Calculations on Cd2SeTe (R3m) with Stillinger-Weber (force field) yield a volume per atom of 30.7 Å3/atom.

Experiment gives unstrained WC (P-6m2) a volume of 10.32 Å³/atom (diffraction). Calculations on WC (P4/nmm) ((100) plane strained biaxially by +0.75%) with PET-OMAD-S (machine-learned potential) yield a volume per atom of 10.3 Å3/atom.

Calculations on CI3F (Pnma) (P = 4.5 GPa) with r2SCAN+rVV10 yield a volume per atom of 25.4 Å3/atom.

Calculations on Ru2NiSn (P4/mmm) with PBEsol yield a volume per atom of 14.1 Å3/atom.

With PET-MAD-S 1.6 (machine-learned potential), we obtain for Lu3Bi3Al2N (Fmm2) a volume per atom of 26.0 Å3/atom.

Calculations on Zr2GaB (R-3m) with MACE-MPA-0 (machine-learned potential) yield a volume per atom of 17.8 Å3/atom.

Calculations on Co2PtCu (P4mm) with PET-OMat-S (machine-learned potential) yield a volume per atom of 12.4 Å3/atom.

With PET-OMat-S (machine-learned potential), we obtain for HfNbCrN3 (C2) a volume per atom of 10.6 Å3/atom.

As measured, InTaO4 (P2/c) has a volume of 11.98 Å³/atom (diffraction). With r²SCAN, we obtain for InTaO4 (P21212) a volume per atom of 12.2 Å3/atom.

With LDA, we obtain for BaMg2Au2 (I4/mmm) a volume per atom of 23.7 Å3/atom.

Calculations on Y2LaScS6 (C2/m) with SevenNet-0 (machine-learned potential) yield a volume per atom of 23.4 Å3/atom.

With HSE06, we obtain for AgCu2In5 (Cm) ((001) plane strained biaxially by -0.8%) a volume per atom of 20.7 Å3/atom.

With PBEsol, we obtain for chalcopyrite-type ZnSiP2 ((110) plane strained biaxially by -0.8%) a volume per atom of 18.5 Å3/atom.

With vdW-DF-cx, we obtain for antifluorite Mg2C a volume per atom of 13.9 Å3/atom.

Calculations on K4Na2SbBi (P-6m2) with PBEsol yield a volume per atom of 37.5 Å3/atom.

Calculations on Mn2Ni4PtPd (Pmmm) ((001) plane strained biaxially by +1.5%) with HISS yield a volume per atom of 14.0 Å3/atom.

Calculations on VPtSe3Te (Cm) (+3% biaxial strain in the (100) plane) with r2SCAN+D3(BJ) yield a volume per atom of 22.5 Å3/atom.

With vdW-DF-C09, we obtain for Cs2Ge2Se5 (P21/c) a volume per atom of 36.3 Å3/atom.

Experimentally, CaTiF5 (C2/c) has a volume of 14.94 Å³/atom (293 K, diffraction). Calculations on CaTiF5 (Immm) with SevenNet-0 (machine-learned potential) (remark: not the ground state) yield a volume per atom of 15.8 Å3/atom.

With HISS, we obtain for Ti3FeTe6 (R-3) a volume per atom of 23.8 Å3/atom.

As measured, YbFe2O4 (R-3m) has a volume of 12.33 Å³/atom (diffraction). Calculations on YbFe2O4 (C2/m) with PBEsol yield a volume per atom of 11.8 Å3/atom.

With OFR2, we obtain for YCoRuGe2 (I-4m2) a volume per atom of 16.4 Å3/atom.

Calculations on Sc2NiPd (P4/mmm) with r²SCAN yield a volume per atom of 16.8 Å3/atom.

With rev-vdW-DF2, we obtain for InB3N2P2 (Pmm2) a volume per atom of 14.1 Å3/atom.

As measured, C6H11NO2 (P-1) has a volume of 8.07 Å³/atom (293 K, diffraction). Calculations on C6H11NO2 (P-1) with r2SCAN+D3(BJ)-ATM yield a volume per atom of 7.6 Å3/atom.

Calculations on Cu2SiS3 (Imm2) with PET-MAD-S 1.6 (machine-learned potential) yield a volume per atom of 17.5 Å3/atom.

Calculations on PbSnZnSe3 (I4mm) with r²SCAN yield a volume per atom of 26.3 Å3/atom.

Calculations on YInSTe (R-3m) with rev-vdW-DF2 yield a volume per atom of 29.7 Å3/atom.

Experimentally, unstrained Zr3O (R-3c) has a volume of 17.83 Å³/atom (diffraction). With r²SCAN, we obtain for Zr3O (P6322) ((11-20) plane strained biaxially by +3%) a volume per atom of 18.4 Å3/atom.

With PBEsol, we obtain for HfZr3Pt4Pd8 (I4/mmm) a volume per atom of 15.7 Å3/atom.

Calculations on MgMo5Se8 (F-43m) with GFN1-xTB (tight binding) yield a volume per atom of 22.6 Å3/atom.

With r2SCAN+SOC, we obtain for TaTiCo3Cu (R3m) a volume per atom of 12.4 Å3/atom.